First-principles data

| Formula | Space group | Theory | Remark | Result | measured |
|---|---|---|---|---|---|
| monoclinic BaMnFe<sub>3</sub>O<sub>7</sub> | Cc | r2SCAN+U | - | max. atomic moment 3.92 μ_B; saturation magnetic polarisation J<sub>s</sub> 0.00 T; energetic preference for ferromagnetism over the lowest-lying alternative ordering -240 meV per magnetic atom | - |
| trigonal Li<sub>2</sub>VO<sub>2</sub>F | P-3m1 | r2SCAN+U | - | max. atomic moment 1.47 μ_B; saturation magnetic polarisation J<sub>s</sub> 0.00 T | - |
| orthorhombic TlFe<sub>2</sub>F<sub>7</sub> | Ima2 | r2SCAN+U | - | max. atomic moment 4.04 μ_B; saturation magnetic polarisation J<sub>s</sub> 0.00 T; energetic preference for ferromagnetism over the lowest-lying alternative ordering -110 meV per magnetic atom | - |
| cubic CrIr<sub>3</sub> | Pm-3m | PBE | - | max. atomic moment 1.72 μ_B; saturation magnetic polarisation J<sub>s</sub> 0.25 T; absolute value of the spin polarization at E<sub>F</sub> 46 %; energetic preference for ferromagnetism over the lowest-lying alternative ordering 84 meV per magnetic atom | - |
| tetragonal Ta<sub>2</sub>MnB<sub>2</sub> | P4/mbm | PBE | - | max. atomic moment 0.62 μ_B; saturation magnetic polarisation J<sub>s</sub> 0.00 T; absolute value of the spin polarization at E<sub>F</sub> 0.0 %; energetic preference for ferromagnetism over the lowest-lying alternative ordering -1 meV per magnetic atom | - |
| tetragonal Mn<sub>2</sub>InAsTe | I4mm | r2SCAN | - | max. atomic moment 3.99 μ_B; saturation magnetic polarisation J<sub>s</sub> 0.00 T; energetic preference for ferromagnetism over the lowest-lying alternative ordering -394.9 meV per magnetic atom | - |
| tetragonal VF<sub>2</sub> | I4<sub>1</sub>/amd | r2SCAN+U | - | max. atomic moment 2.28 μ_B; saturation magnetic polarisation J<sub>s</sub> 0.00 T; energetic preference for ferromagnetism over the lowest-lying alternative ordering -30 meV per magnetic atom | - |
| monoclinic KCuMn<sub>2</sub>O<sub>6</sub> | C2/m | r2SCAN+U | the magnetic order is undecided | max. atomic moment 2.68 μ_B; saturation magnetic polarisation J<sub>s</sub> 0.34 T; energetic preference for ferromagnetism over the lowest-lying alternative ordering -73 meV per magnetic atom | - |
| monoclinic K<sub>3</sub>MnO<sub>3</sub> | P2<sub>1</sub>/c | r2SCAN+U | - | max. atomic moment 3.11 μ_B; saturation magnetic polarisation J<sub>s</sub> 0.00 T; energetic preference for ferromagnetism over the lowest-lying alternative ordering -28.3 meV per magnetic atom | - |
| monoclinic Sr<sub>2</sub>Fe<sub>4</sub>O<sub>7</sub>N | Cc | r2SCAN | - | max. atomic moment 3.47 μ_B; saturation magnetic polarisation J<sub>s</sub> 0.00 T; energetic preference for ferromagnetism over the lowest-lying alternative ordering -413 meV per magnetic atom | - |
| orthorhombic WOF<sub>2</sub> | Ima2 | r2SCAN+rVV10 | - | max. atomic moment 0.64 μ_B; saturation magnetic polarisation J<sub>s</sub> 0.00 T; energetic preference for ferromagnetism over the lowest-lying alternative ordering -123 meV per magnetic atom | - |
| tetragonal ordered Cs<sub>0.5</sub>Rb<sub>0.5</sub>NiF<sub>3</sub> | P4/mmm | r2SCAN+U | - | max. atomic moment 1.76 μ_B; saturation magnetic polarisation J<sub>s</sub> 0.00 T; energetic preference for ferromagnetism over the lowest-lying alternative ordering -56 meV per magnetic atom | - |
| C15 HfZn<sub>2</sub> | - | PBE | - | max. atomic moment 0.43 μ_B; saturation magnetic polarisation J<sub>s</sub> 0.18 T; absolute value of the spin polarization at E<sub>F</sub> 38 %; energetic preference for ferromagnetism over the lowest-lying alternative ordering 15 meV per magnetic atom | - |
| orthorhombic LiMoF<sub>4</sub> | Cmmm | r2SCAN+U | the magnetic order is undecided | max. atomic moment 1.71 μ_B; saturation magnetic polarisation J<sub>s</sub> 0.49 T; energetic preference for ferromagnetism over the lowest-lying alternative ordering 0.0 meV per magnetic atom | - |
| Mg2Fe2O5 | P21/c | r2SCAN+U | - | max. atomic moment 3.90 μ_B; saturation magnetic polarisation J<sub>s</sub> 0.00 T; energetic preference for ferromagnetism over the lowest-lying alternative ordering -120 meV per magnetic atom | - |
| monoclinic MnFeO<sub>2</sub>(OH)<sub>2</sub> | P2<sub>1</sub> | r2SCAN | - | max. atomic moment 3.73 μ_B; saturation magnetic polarisation J<sub>s</sub> 0.00 T; energetic preference for ferromagnetism over the lowest-lying alternative ordering -186 meV per magnetic atom | - |
| KCeS2 | R-3m | r2SCAN | - | max. atomic moment 1.00 μ_B; saturation magnetic polarisation J<sub>s</sub> 0.10 T; energetic preference for ferromagnetism over the lowest-lying alternative ordering 0.0 meV per magnetic atom | ordered moment 0.32 μB (delafossite, rhombohedral, for Ce, 0.072 K, neutron powder diffraction) |
| C36 Laves phase ScFe<sub>2</sub> | - | r2SCAN | the magnetic order is undecided | max. atomic moment 2.48 μ_B; saturation magnetic polarisation J<sub>s</sub> 0.90 T; absolute value of the spin polarization at E<sub>F</sub> 39 % | - |
| orthorhombic EuGa<sub>2</sub> | Immm | r2SCAN | - | max. atomic moment 6.82 μ_B; saturation magnetic polarisation J<sub>s</sub> 1.23 T; absolute value of the spin polarization at E<sub>F</sub> 80 %; energetic preference for ferromagnetism over the lowest-lying alternative ordering 19 meV per magnetic atom | - |
| triclinic CoVO<sub>3</sub> | P-1 | r2SCAN+U | - | max. atomic moment 2.53 μ_B; saturation magnetic polarisation J<sub>s</sub> 0.00 T; energetic preference for ferromagnetism over the lowest-lying alternative ordering -24 meV per magnetic atom | - |
| tetragonal Sr<sub>5</sub>Fe<sub>3</sub>O<sub>10</sub> | P4/mmm | r2SCAN | - | max. atomic moment 3.56 μ_B; saturation magnetic polarisation J<sub>s</sub> 0.00 T; absolute value of the spin polarization at E<sub>F</sub> 0.0 %; energetic preference for ferromagnetism over the lowest-lying alternative ordering -97 meV per magnetic atom | - |
| tetragonal Sr<sub>2</sub>NiIrO<sub>6</sub> | I4/m | r2SCAN | - | max. atomic moment 1.70 μ_B; saturation magnetic polarisation J<sub>s</sub> 0.00 T; energetic preference for ferromagnetism over the lowest-lying alternative ordering -9 meV per magnetic atom | - |
| Ni3Si2O5(OH)4 | P31m | r2SCAN+rVV10 | the magnetic order is undecided | max. atomic moment 1.66 μ_B; saturation magnetic polarisation J<sub>s</sub> 0.40 T; energetic preference for ferromagnetism over the lowest-lying alternative ordering 0.0 meV per magnetic atom | - |
| cubic KCu<sub>3</sub>Co<sub>4</sub>O<sub>12</sub> | Im-3 | r2SCAN | - | max. atomic moment 0.30 μ_B; saturation magnetic polarisation J<sub>s</sub> 0.13 T; absolute value of the spin polarization at E<sub>F</sub> 100 %; energetic preference for ferromagnetism over the lowest-lying alternative ordering 36 meV per magnetic atom | - |